Computed values

## ZrSn2PtSe8 (C2/m, monoclinic)
rSCAN results
remark: doubtful: it includes the strain energy of another functional's geometry
ΔH_f: -0.66 eV per atom

## MgAg2SiS4 (I-4, tetragonal), +4.5% biaxial strain in the (001) plane, other dimensions held
PBE+D3(BJ) results
computed direct band gap: 1.750 eV

## TiPt2IrSi4 (Pm)
MACE-MPA-0 (machine-learned potential) results
K_0: 174 GPa

## ordered Hf0.5Zr0.5Se2, two-dimensional crystal, +1.2% uniaxial strain in its plane, at right angles to a shortest lattice vector
PBEsol results
lattice constant a: 3.721 Å
lattice parameter b: 6.520 Å
avg. NN distance r_NN: 2.664 Å
vertical height h between the lowest and highest atoms: 3.138 Å
shortest Hf nearest-neighbour distance: 2.661 Å
largest Hf–ligand distance in the first coordination shell: 2.665 Å

## BaLaSn2O6 (R32), at 12 GPa
PBE results
computed VBM–CBM gap: 0.00 eV

## MoZr2Se6 (C2/m, monoclinic)
rev-vdW-DF2 results
remark: not the ground state
N(E) within ~0.2 eV of E_F: 0.544 states/eV per atom
spin polarization near the Fermi level: 13.24 %
maximum atom-resolved spin moment: 0.833 μB

## YNbCoZn (Amm2)
revPBE results
remark: doubtful: it includes the strain energy of another functional's geometry
ΔH_f: 0.05 eV per atom

## Cd2MgS3 (P3m1, trigonal), +3.6% biaxial strain in the (0001) plane
PBEsol results
m_e*: 0.15 m0

## ordered Cd0.75Hg0.25Se0.5Te0.5 (Pmm2, orthorhombic), -3% biaxial strain in the (001) plane
LDA results
strain energy E_s: 8.002 meV per atom
avg. in-plane stress (+ = tension): -1.399 GPa

## GaTe (gallium(II) telluride), two-dimensional crystal, on the lattice of GaSe
r2SCAN results
conduction band minimum below the vacuum level: 3.47 eV

## Co2AgCu (P-6m2, hexagonal)
r2SCAN results
total magnetic moment per atom: 0.91 Bohr magnetons per atom

## In7GaPSb7 (Cm)
r2SCAN results
cell volume per atom: 33.1 Å^3/atom

## SnSiGe2 (I-42d), +1% uniaxial strain along [001]
PET-MAD-S 1.6 (machine-learned potential) results
remark: without LO-TO splitting
highest phonon wavenumber at q = 0 (without LO–TO splitting): 380 cm-1

## ordered Ta0.5Nb0.5VO5 (Pm, monoclinic), +2.4% biaxial strain in the (100) plane
r2SCAN+D3(BJ)-ATM results
computed VBM–CBM gap: 1.94 eV

## Cu2In5 (I4/mmm), at 6 GPa
PBE results
lattice constant a: 3.117 Å
unit-cell parameter c: 28.64 Å
density: 8.366 g/cm3
avg. NN distance r_NN: 2.889 Å
shortest In nearest-neighbour distance: 2.796 Å
largest In–ligand distance in the first coordination shell: 3.317 Å

## ordered PtSe1.5Te0.5 (P3m1, trigonal), -2.4% biaxial strain in the (0001) plane
r2SCAN results
N(E) within ~0.2 eV of E_F: 0.517 states/eV per atom

## Ba2LaSbS6 (Fm-3m, cubic)
PBE results
m_e*: 0.30 m0

## ordered In0.25Ga0.75Sb (Pm, monoclinic)
PBE results
lattice constant a: 7.342 Å
lattice parameter b: 4.453 Å
unit-cell parameter c: 7.728 Å
density: 5.331 g/cm3
avg. NN distance r_NN: 2.710 Å
cell angle beta (conventional cell): 90.02 degrees

## Y2Bi2SbCl (P3m1)
optB88-vdW results
remark: doubtful: it includes the strain energy of another functional's geometry
ΔH_f: -0.69 eV per atom

## NaMg4LaAs4 (P2/m)
BLYP+D3 results
m_e*: 0.41 m0

## Fe2CoNi (Cmcm)
PBEsol results
total magnetic moment per atom: 1.90 Bohr magnetons per atom

## Sr2ZrNbO6 (P4/mmm, tetragonal)
PBEsol results
density: 5.581 g/cm3
avg. NN distance r_NN: 2.193 Å
lattice constant a: 4.074 Å
unit-cell parameter c: 8.164 Å
Nb-site bond length averaged over the 5 nearest neighbours: 2.021 Å

## cubic perovskite cesium cadmium fluoride (Pm-3m, cubic), +3% biaxial strain in the (111) plane
PBE results
total (electronic + ionic) dielectric constant: 11.2

## V2IrB2 (Pnnm)
PBE results
ΔH_f: -0.70 eV per atom

## NiCu3 (Cmme, orthorhombic)
PET-OMat-S (machine-learned potential) results
ΔH_f: 0.05 eV per atom

## ordered Mg0.5Zn0.5S0.75Se0.25 (P3m1, trigonal)
PET-OMat-S (machine-learned potential) results
ΔH_f: -1.05 eV per atom

## MnIn2O4 (Fd-3m, cubic)
PBEsol results
density: 6.343 g/cm3
avg. NN distance r_NN: 2.098 Å
lattice constant a: 9.004 Å
In-site bond length averaged over the 6 nearest neighbours: 2.188 Å
measured: a = 9.007 Å (powder)

## Er3Ni7B2 (P6_3/mmc, hexagonal)
PBE results
ΔH_f: -0.54 eV per atom

## ZrSiC2 (P63mc)
PBE0@PBE results
computed VBM–CBM gap: 1.93 eV

## ordered Cd0.4Zn0.6S0.6Se0.4 (R3m, rhombohedral), +0.8% biaxial strain in the (0001) plane
SevenNet-0 (machine-learned potential) results
cell volume per atom: 24.2 Å^3/atom

## Ti4VCrC4 (C2/m, monoclinic)
SevenNet-0 (machine-learned potential) results
Hill shear modulus: 63.90 GPa
aggregate Young's modulus Y (VRH): 161.8 GPa
Voigt-Reuss-Hill Poisson ratio ν_VRH: 0.266
speed of sound (longitudinal, polycrystalline): 6.324 km/s
S-wave velocity of the polycrystalline material: 3.568 km/s
Debye temperature from elastic constants: 526.1 K

## GeSi3O8 (Immm), -1.5% biaxial strain in the (010) plane
PBEsol results
cell volume per atom: 8.0 Å^3/atom